Computed values

Task: estimate the LAK result for monoclinic Mo<sub>4</sub>TaTi [P2/m, no. 10] ((001) plane strained biaxially by -1.5%).
Answer: DOS near E<sub>F</sub> (about ±0.2 eV) 0.813 states/eV per atom

Q: What does PBE give for monoclinic Na<sub>4</sub>B<sub>2</sub>O<sub>5</sub> [C2/c, no. 15] (+2% biaxial strain in (100), no Poisson relaxation) (remark: without LO-TO splitting)?
A: The ω<sub>max</sub>(Γ) is 1314 cm-1.

Task: estimate the PBEsol result for monoclinic AlVHf<sub>3</sub>Si<sub>3</sub> [Pm, no. 6] (+1.2% [010] uniaxial strain).
Answer: atomic volume 16.3 Å3/atom

Q: What does PBEsol give for cubic ordered GaSb<sub>0.25</sub>As<sub>0.75</sub> [P-43m, no. 215] (in the unit cell of In<sub>4</sub>SbAs<sub>3</sub>) (remark: doubtful: the k-mesh, or the interpolation on it, may be too coarse)?
A: The Hill shear modulus is 24.18 GPa, the aggregate Young's modulus Y (VRH) is 51.21 GPa, the C<sub>11</sub> is 46.02 GPa, the C<sub>12</sub> is 6.03 GPa, the C<sub>44</sub> is 27.45 GPa and the Poisson's ratio (Hill) is 0.059.

Q: What does HSE06@PBE give for Sn3PO4F3 [R3] (+0.5% biaxial strain in the (0001) plane)?
A: The calculated energy gap is 4.88 eV.
As measured, Sn3PO4F3 (R3) has an optical gap of 4.31 eV (at room temperature, by diffuse reflectance, on a powder).

Task: estimate the PBEsol result for an atomically thin sheet of FeI<sub>2</sub> (+1% in-plane biaxial strain) (remark: not the ground state).
Answer: DOS near E<sub>F</sub> (about ±0.2 eV) 1.046 states/eV per atom, electron spin polarization in an energy window around E<sub>F</sub> -99.18 %, highest spin magnetic moment among all atomic sites 3.283 μB, strain energy per atom 1.056 meV per atom and average in-plane stress σ<sub>2D</sub> (+ tensile, − compressive) 0.455 N/m

Task: estimate the PBE+D3(BJ) result for trigonal TiS<sub>2</sub> [P-3m1, no. 164].
Answer: K<sub>0</sub> 46 GPa
In the lab, it shows a bulk modulus of 45.9 GPa.

Task: estimate the PBEsol result for monoclinic ZnHg<sub>4</sub>CdS<sub>6</sub> [Cm, no. 8] (remark: without LO-TO splitting).
Answer: ω<sub>max</sub>(Γ) 299 cm-1

Q: What does r2SCAN give for wurtzite GaN [P6<sub>3</sub>mc, no. 186] (+2% biaxial strain in (0001), no Poisson relaxation)?
A: The calculated smallest direct gap is 2.059 eV.
When unstrained GaN (P63mc) is measured, the band gap is 3.44 eV (direct).

Task: estimate the MACE-MPA-0 (machine-learned potential) result for orthorhombic PbSnSi<sub>2</sub>O<sub>8</sub> [Pmmm, no. 47] (remark: without LO-TO splitting).
Answer: ω<sub>max</sub>(Γ) 766 cm-1

Task: estimate the PET-OMat-S (machine-learned potential) result for monoclinic TaSi<sub>2</sub>C<sub>3</sub> [Cm, no. 8] (remark: without LO-TO splitting).
Answer: ω<sub>max</sub>(Γ) 1433 cm-1

Q: What does PBE give for trigonal MoNbS<sub>3</sub>Se [P3m1, no. 156]?
A: The DOS near E<sub>F</sub> (about ±0.2 eV) is 0.451 states/eV per atom.

Q: What does PBEsol give for monoclinic WGePbO<sub>6</sub> [P2, no. 3] (P = 0.5 GPa)?
A: The calculated smallest direct gap is 3.524 eV.

Q: What does PBE give for tetragonal Pd<sub>3</sub>Ni<sub>5</sub> [I4/mmm, no. 139]?
A: The DOS near E<sub>F</sub> (about ±0.2 eV) is 1.656 states/eV per atom, the electron spin polarization in an energy window around E<sub>F</sub> is -80.57 % and the highest spin magnetic moment among all atomic sites is 0.855 μB.

Q: What does r2SCAN give for cubic Ni<sub>4</sub>Sc<sub>3</sub>YSb<sub>4</sub> [P-43m, no. 215] (P = 12 GPa)?
A: The electron effective mass is 0.75 m0.

Task: estimate the revPBE result for monoclinic Ga<sub>3</sub>LuO<sub>6</sub> [Cm, no. 8].
Answer: electron effective mass 0.31 m0

Task: estimate the PBE result for B2 AlIr [Pm-3m, no. 221].
Answer: atomic volume 13.7 Å3/atom

Q: What does PBEsol give for an atomically thin sheet of SnVSe<sub>4</sub>?
A: The DOS near E<sub>F</sub> (about ±0.2 eV) is 0.465 states/eV per atom, the electron spin polarization in an energy window around E<sub>F</sub> is 45.95 % and the highest spin magnetic moment among all atomic sites is 0.822 μB.

Task: estimate the HSE06 result for K4Cl3Br [R-3m] (+2% biaxial strain in the (0001) plane).
Answer: calculated smallest direct gap 5.921 eV

Q: What does r2SCAN give for Pt2Ni2SiGe3 [Pm]?
A: The DOS near E<sub>F</sub> (about ±0.2 eV) is 0.259 states/eV per atom.

Q: What does PBE give for tetragonal Ga<sub>2</sub>BiLaO<sub>6</sub> [P4/mmm, no. 123]?
A: The ΔH<sub>f</sub> is -1.97 eV atom⁻¹.

Task: estimate the PET-MAD-S 1.6 (machine-learned potential) result for trigonal Mo<sub>3</sub>Ti<sub>3</sub>C<sub>2</sub>N<sub>4</sub> [P3m1, no. 156].
Answer: K<sub>0</sub> 285 GPa

Q: What does PBE give for a sheet of TlGaTe2?
A: The calculated energy gap is 0.67 eV.

Q: What does PBEsol+U give for tetragonal TiO<sub>2</sub> [P4<sub>2</sub>/nmc, no. 137] (P = 8 GPa)?
A: The atomic volume is 9.3 Å3/atom.
When TiO2 (P42/mnm) at ambient pressure is measured, the volume is 10.40 Å³/atom (diffraction).